vdW-DF-C09 run on bromine(III) fluoride (BrF3) in Cmc21, orthorhombic, under biaxial strain of -0.5% in the (001) plane (remark: doubtful: it relaxed to a cell whose proportions differ from the given one's by over 8%) finished: average volume per atom = 15 A^3/atom; vs lab value: unstrained BrF3 (Cmc21): volume = 16.07 Å³/atom (diffraction)
Stillinger-Weber (force field) run on Zn6S2Se3Te in P3m1, trigonal finished: average volume per atom = 23 A^3/atom
PBE+U run on Ni6MoO12 in R-3, rhombohedral finished: average volume per atom = 10 A^3/atom
SevenNet-0 (machine-learned potential) run on lutetium orthotantalate (LuTaO4) in I41md, tetragonal finished: average volume per atom = 13 A^3/atom; vs lab value: LuTaO4 (P2/c): volume = 11.92 Å³/atom (diffraction)
DFT (r2SCAN) run on CdZn6Se3Te4 in R3m, rhombohedral finished: average volume per atom = 27 A^3/atom
DFT (PBEsol) run on Fe2Ni in P-3m1, trigonal, under biaxial strain of -0.75% in the (10-10) plane finished: average volume per atom = 11 A^3/atom
DFT (PBE) run on LaYAl2O6 in I-42m, -1.5% biaxial strain in the (001) plane finished: average volume per atom = 11 A^3/atom
DFT (r2SCAN) run on BeZn2SSe2 in P3m1, trigonal finished: average volume per atom = 20 A^3/atom
DFT (r2SCAN) run on GaZr in P-6m2, hexagonal finished: average volume per atom = 20 A^3/atom; vs lab value: GaZr (I41/amd): volume = 19.20 Å³/atom (diffraction)
DFT (PBEsol) run on TiSiC2 in P3m1, trigonal, under biaxial strain of +0.75% in the (0001) plane finished: average volume per atom = 12 A^3/atom
DFT-LDA run on SnSSe in P63mc, hexagonal, under biaxial strain of +0.8% in the (0001) plane finished: average volume per atom = 23 A^3/atom
SevenNet-l3i5 (machine-learned potential) run on SrAu2As2 in P4/nmm finished: average volume per atom = 23 A^3/atom
CHGNet 0.3.0 (machine-learned potential) run on NiVAs2 in Pmn21, orthorhombic, -1.6% axial strain in the [100] direction finished: average volume per atom = 15 A^3/atom
DFT (PBE) run on ordered Hf0.5Zr0.5N in P-6m2, hexagonal finished: average volume per atom = 12 A^3/atom
GFN1-xTB (tight binding) run on copper (Cu) in Fm-3m, cubic, under 1.5 GPa finished: average volume per atom = 14 A^3/atom; vs lab value: Cu (Fm-3m) at ambient pressure: volume = 11.60 Å³/atom (diffraction)
DFT (PBE) run on Pb3CdTaP4 in P-43m, cubic, under 8 GPa finished: average volume per atom = 26 A^3/atom
vdW-DF run on low cristobalite (silicon(IV) oxide) finished: average volume per atom = 13 A^3/atom; vs lab value: volume = 14.11 Å³/atom (10 K, diffraction)
PBE+D3(BJ) run on SnReS4 in P-6m2, hexagonal finished: average volume per atom = 20 A^3/atom
rev-vdW-DF2 run on MoZrSe4 in P-6m2, hexagonal finished: average volume per atom = 23 A^3/atom
PET-OMat-S (machine-learned potential) run on double perovskite Ba2ZnOsO6 finished: average volume per atom = 14 A^3/atom
SevenNet-0 (machine-learned potential) run on InAu2Sb in P-6m2, hexagonal finished: average volume per atom = 24 A^3/atom
PBE+U run on Ni2CrGaO5 in P63/mmc, hexagonal finished: average volume per atom = 11 A^3/atom
PET-OMat-S+D3(BJ) (machine-learned potential) run on stannite copper zinc tin selenide, under biaxial strain of -1.5% in the (100) plane finished: average volume per atom = 23 A^3/atom; vs lab value: unstrained Cu2ZnSnSe4 (I-42m): volume = 22.93 Å³/atom (diffraction)
DFT (PBE) run on Na6NP in P-6m2, hexagonal finished: average volume per atom = 21 A^3/atom